When HfMo5Ga2 (space group P-4m2) is calculated with PBEsol, the B_0 is 219 GPa.

When SrCaHgP2 (space group Cmc21) is calculated with r2SCAN (remark: without LO-TO splitting), the highest Γ-point phonon frequency is 280 cm-1.

We ran HSE06 on BiSbTe3 (space group P21/m) and found that its calculated minimum direct band gap is 1.035 eV.

We ran MACE-MPA-0+D3(BJ) (machine-learned potential) on Ag3Co3SeS5 (space group Cm) (remark: doubtful: the cell and its end members may not have kept one structure) and found that its excess enthalpy over a mechanical mixture of R-3m AgCoS2 and R-3m AgCoSe2 is 4.590 meV per atom.

We ran evGW0@r2SCAN on MgB2GeN4 (space group I-42m) (+1.2% uniaxial strain along [100]) and found that its calculated VBM–CBM gap is 4.6 eV.

We ran LDA on SnI4 (space group P-43m) and found that its calculated VBM–CBM gap is 1.3 eV. Experiment gives SnI4 (Pa-3) an optical gap of 2.6 eV (film, UV-vis absorption).

We ran PBEsol on MgZnIn4O8 (space group F-43m) and found that its calculated VBM–CBM gap is 1.6 eV.

When vacancy-ordered double perovskite Rb2TiCl6 (space group Fm-3m) is calculated with r2SCAN, the minimum optical phonon frequency ω_min at the Γ point (imaginary modes negative) is 42.38 cm-1, the average ε_∞ is 3.109, the orientationally averaged refractive index in the long-wavelength limit is 1.763 and the birefringence Δn (n_e − n_o) is 0.000.

When Al3Cu2 (space group I4/mmm) (at 4 GPa) is calculated with r2SCAN (remark: without LO-TO splitting), the highest Γ-point phonon frequency is 327 cm-1.

We ran PBEsol on ordered Nb0.75Ta0.25Mo (space group P4/mmm) and found that its minimum optical phonon frequency ω_min at the Γ point (imaginary modes negative) is 59.82 cm-1, its ρ_ab (phonon-limited, 300 K) is 4.301 micro-ohm cm, its c-axis electron-phonon resistivity at 300 K is 4.894 micro-ohm cm, its EPC constant λ is 0.276 and its mean free path of electrons at 300 K is 15.56 nm.

We ran LDA on CuAl (space group Pnma) (remark: doubtful) and found that its DOS near E_F (about ±0.2 eV) is 0.274 states/eV per atom.

We ran r2SCAN on BeZn3TeS3 (space group Cm) and found that its mean bond length at the Te site for 4-fold coordination is 2.536 angstrom and its mean bond length at the S site for 4-fold coordination is 2.306 angstrom.

When CaB2SnO6 (space group R-3c) is calculated with r2SCAN, the volume per atom is 11 A^3/atom. In experiments on CaB2SnO6 (R-3), the volume is 10.96 Å³/atom (diffraction).

When 27R-SiC (-1.6% biaxial strain in the (0001) plane) is calculated with HSEsol, the calculated VBM–CBM gap is 2.8 eV. Experiment gives unstrained SiC (4H, P63mc) a band gap of 3.26 eV (300 K).

We ran LDA on TiZn5Sb (space group P4/mmm) and found that its volume per atom is 16 A^3/atom.

When Ta6ZnGa2Al3 (space group C2) is calculated with r2SCAN, the mean bond length at the Zn site for 11-fold coordination is 2.782 angstrom and the mean bond length at the Ga site for 11-fold coordination is 2.794 angstrom.

We ran RPA@r2SCAN on YTiZr (space group P3m1) (remark: doubtful: it includes the strain energy of another functional's geometry) and found that its heat of formation is 0.2 eV per atom.

We ran OFR2 on Y2HfNbSi2 (space group P-4m2) (on the lattice of Y2TaNbSi2) and found that its DOS near E_F (about ±0.2 eV) is 0.923 states/eV per atom.

We ran PBEsol on SrV2O6 (space group C2/m) (+0.8% biaxial strain in the (010) plane) and found that its minimum optical phonon frequency ω_min at the Γ point (imaginary modes negative) is 87.38 cm-1, its average ε_∞ is 4.984 and its orientationally averaged refractive index in the long-wavelength limit is 2.232.

We ran PBEsol on Zn2Sb2O7 (space group C2/c) and found that its volume per atom is 14 A^3/atom.

When ZrTi2Se6 (space group R-3) is calculated with GFN1-xTB (tight binding) (remark: doubtful: it relaxed to a cell whose proportions differ from the given one's by over 8%; without LO-TO splitting), the highest Γ-point phonon frequency is 246 cm-1.

We ran HSE06 on CaCo3SnGe (space group P-6m2) (remark: without LO-TO splitting) and found that its highest Γ-point phonon frequency is 313 cm-1.

When CaCu4In (space group F-43m) is calculated with PBEsol, the volume per atom is 15 A^3/atom.

When CdSnS2 (space group P63mc) is calculated with rVV10, the volume per atom is 27 A^3/atom.

When ordered AlSb0.5As0.5 (space group P4/mmm) (+1.2% uniaxial strain along [110]) is calculated with PET-OMat-S (machine-learned potential) (remark: without LO-TO splitting), the highest Γ-point phonon frequency is 262 cm-1.

When SrBaAgBi (space group F-43m) (on the lattice of SrCaAgBi) is calculated with HSE06 (remark: doubtful: the gap is so narrow that the bands may be crossed or inverted), the calculated minimum direct band gap is 0.720 eV.

When In2Ga2Te3Se3 (space group Cm) is calculated with PBEsol+D3(BJ) (remark: doubtful: it includes the strain energy of another functional's geometry), the heat of formation is -0.3 eV per atom.

We ran r2SCAN on La2Mn2O3S2 (space group I4/mmm) (remark: without LO-TO splitting) and found that its highest Γ-point phonon frequency is 485 cm-1.

We ran vdW-DF-C09 on Zr3MoN4 (space group Pmm2) and found that its volume per atom is 11 A^3/atom.

We ran HSE06 on Ag3VS2Te2 (space group Cmm2) and found that its calculated VBM–CBM gap is 1.2 eV.

When Ag2GaBS4 (space group I-4) is calculated with DD-r2SCANH, the calculated VBM–CBM gap is 3.1 eV.

We ran PBEsol on Sc3PtCu2 (space group P2/m) and found that its unit-cell parameter a is 4.538 angstrom, its b-axis length is 3.252 angstrom, its lattice parameter c is 7.197 angstrom, its theoretical density is 7.533 g cm⁻³, its average nearest-neighbour interatomic distance is 2.780 angstrom and its mean bond length at the Pt site for 8-fold coordination is 2.800 angstrom.